Task: estimate the optB88-vdW result for NiAs-type SnCu [P63/mmc] (remark: without LO-TO splitting).
Answer: top optical phonon 199 cm-1

Q: What does PET-OMAD-S (machine-learned potential) give for ordered MgS0.2Se0.8 [Immm]?
A: The shear modulus (Hill average) is 43.51 GPa, the Young's modulus (Hill average) is 106.6 GPa, the Poisson's ratio (Hill average) is 0.225, the longitudinal speed of sound in a polycrystal is 5.557 km/s, the transverse speed of sound in a polycrystal is 3.310 km/s and the elastic Debye temperature is 404.4 K.

Q: What does PBEsol give for Cd7Se5Te2 [R3m]?
A: The volume is 29.8 Å³/atom.

Task: estimate the PET-OMat-S (machine-learned potential) result for Br1 Cl3 Cs2 I2 Pb2 [Amm2] (+5.4% [100]/[001] shear strain).
Answer: energy relative to the unstrained cell 1.693 meV/atom and shear stress 0.250 GPa

Task: estimate the HSE06 result for MgTaN2 (magnesium tantalum nitride) [I41/amd].
Answer: computed band gap 0.00 eV

Task: estimate the LDA result for Al1 As1 Ga1 Sb1 [R3m] (remark: doubtful: it includes the strain energy of another functional's geometry).
Answer: energy of formation -0.20 eV/atom

Q: What does optB88-vdW give for intermetallic TaAu3 [P-6m2] (remark: doubtful: it includes the strain energy of another functional's geometry)?
A: The energy of formation is -0.04 eV/atom.

Task: estimate the HSE06 result for intermetallic TiIrAl3 [P3m1].
Answer: elastic constant C33 267.5 GPa, elastic constant C44 60.73 GPa, Poisson's ratio (Hill average) 0.290, longitudinal speed of sound in a polycrystal 6.058 km/s, transverse speed of sound in a polycrystal 3.292 km/s and elastic Debye temperature 427.4 K

Task: estimate the PBEsol result for pyrochlore Lu2V2O7 [Fd-3m] (+1.2% uniaxial strain along [110]).
Answer: density of states within about 0.4 eV of the Fermi level 0.479 states/eV per atom, spin polarisation near the Fermi level 97.82 %, largest spin moment on one atom 0.882 μB, energy relative to the unstrained cell 1.093 meV/atom and uniaxial stress, positive in tension 2.669 GPa
Experiment gives unstrained Lu2V2O7 (Fd-3m) an ordered moment of 0.95 μB (powder, for V, 5 K, SQUID saturation moment per V).

Task: estimate the LDA result for TlAsS2 [R3m].
Answer: lowest optical phonon at the zone centre (negative if imaginary) 53.72 cm⁻¹

Q: What does LDA give for tetragonal PTO?
A: The volume is 12.0 Å³/atom.
As measured, PbTiO3 (P4mm) has a volume of 12.68 Å³/atom (298 K, diffraction).

Task: estimate the optB88-vdW result for Ge1 Mo1 Si1 [C2/c].
Answer: energy of formation -0.09 eV/atom